First-principles data

CuAl2-type NiZr₂, +3% biaxial strain in the (001) plane
functional: PET-OMAD-S (machine-learned potential)
mean atomic volume: 18.2 Å^3/atom
expt.: unstrained NiZr2 (I4/mcm): volume = 18.32 Å³/atom (diffraction)

Al₂B₂N₂AsP in P-6m2, #187
functional: PBE+D3
mean atomic volume: 15.4 Å^3/atom

PdPtSe₃S in P2₁, #4, -1.5% uniaxial strain along [010]
functional: rev-vdW-DF2
mean atomic volume: 21.7 Å^3/atom

MgSn2ZnO4 in P4/nmm
functional: PBE+D3(BJ)
mean atomic volume: 14.7 Å^3/atom

PbGeSSe in R3m, #160
functional: vdW-DF-cx
mean atomic volume: 24.5 Å^3/atom

ordered Ba₀.₅Sr₀.₅TiO₃ in P4mm, #99
functional: PET-OMat-S (machine-learned potential)
mean atomic volume: 12.9 Å^3/atom

In₂PI in P3m1, #156
functional: LDA
mean atomic volume: 27.0 Å^3/atom

ordered WSnS₃.₅Se₀.₅ in Cm, #8
functional: PBE+D3(BJ)
mean atomic volume: 20.7 Å^3/atom

RhSi in Pnma, #62
functional: PBE
mean atomic volume: 13.9 Å^3/atom
expt.: RhSi (P21/c): volume = 13.04 Å³/atom (diffraction)

ordered Mg₀.₂₅Zn₀.₇₅O in P3m1, #156, -1.6% biaxial strain in the (0001) plane
functional: r2SCAN
mean atomic volume: 11.7 Å^3/atom

CoPt2NiSi4 in Pm, +0.5% biaxial strain in the (001) plane
functional: MACE-MPA-0 (machine-learned potential)
mean atomic volume: 13.6 Å^3/atom

NiPtCoAl in Pmmm, #47
functional: PBE
mean atomic volume: 12.7 Å^3/atom

RhCu2Al3 in Fmm2, at 10 GPa
functional: PBEsol
mean atomic volume: 12.9 Å^3/atom

Ni3Fe in R-3m, -1.5% biaxial strain in the (0001) plane
functional: PBEsol
mean atomic volume: 10.3 Å^3/atom
expt.: unstrained Ni3Fe (Pm-3m): volume = 11.14 Å³/atom (diffraction)

ordered GaSb₀.₇₅P₀.₂₅ in P-43m, #215
functional: LDA
mean atomic volume: 25.6 Å^3/atom

MgHgO2 in P3m1
functional: r2SCAN+D4
mean atomic volume: 14.3 Å^3/atom

Mg2Si in Fm-3m
functional: BLYP+D3(BJ)
mean atomic volume: 20.3 Å^3/atom
expt.: volume = 21.34 Å³/atom (diffraction)

h-BN in P63/mmc
functional: r2SCAN+rVV10
mean atomic volume: 8.9 Å^3/atom
expt.: volume = 9.04 Å³/atom (diffraction)

Pb2TiSnO6 in Fm-3m, +2% uniaxial strain along [110]
functional: BLYP
mean atomic volume: 14.0 Å^3/atom

AlNiAuPt in Pmmm, #47, at 9 GPa
functional: EAM (force field)
mean atomic volume: 13.9 Å^3/atom

InGaAlP3 in Cm
functional: LDA
mean atomic volume: 21.4 Å^3/atom

MnRu in Amm2
functional: LDA
mean atomic volume: 11.7 Å^3/atom

rutile MnF₂
functional: PBE
mean atomic volume: 13.6 Å^3/atom
expt.: volume = 13.11 Å³/atom (diffraction)

rhombohedral BiAgSe₂ in R-3m, #166, -2.4% biaxial strain in the (11-20) plane
functional: PBE
mean atomic volume: 24.7 Å^3/atom
expt.: unstrained BiAgSe2 (R-3m): volume = 24.77 Å³/atom (diffraction)

ZnCd₅Te₆ in P3m1, #156, +2.25% biaxial strain in the (11-20) plane
functional: bond-order (force field)
mean atomic volume: 33.8 Å^3/atom

orthorhombic Ba₂SiO₄ in Pnma, #62, -1.5% biaxial strain in the (010) plane
functional: rigid-ion Morse (force field)
mean atomic volume: 16.2 Å^3/atom
expt.: unstrained Ba2SiO4 (Pnma): volume = 15.84 Å³/atom (diffraction)

Pb₄HgPd in I422, #97, -2% uniaxial strain along [001]
functional: r2SCAN
mean atomic volume: 26.3 Å^3/atom

ScLuSi₂O₇ in C2, #5, at 8 GPa
functional: SevenNet-0+D3(BJ) (machine-learned potential)
mean atomic volume: 11.4 Å^3/atom

Al₂InN₃ in Cmc2₁, #36, -0.75% uniaxial strain along [001]
functional: r2SCAN
mean atomic volume: 11.9 Å^3/atom

ordered Mg₀.₅Hg₀.₅Te in R3m, #160
functional: LDA
mean atomic volume: 32.7 Å^3/atom

ordered Zr₀.₂₅Ti₀.₇₅O₂ in Cmmm, #65, -2.4% biaxial strain in the (010) plane
functional: GFN1-xTB (tight binding)
mean atomic volume: 9.4 Å^3/atom

InScTe₃ in P3m1, #156
functional: PBE+D3(BJ)
mean atomic volume: 33.6 Å^3/atom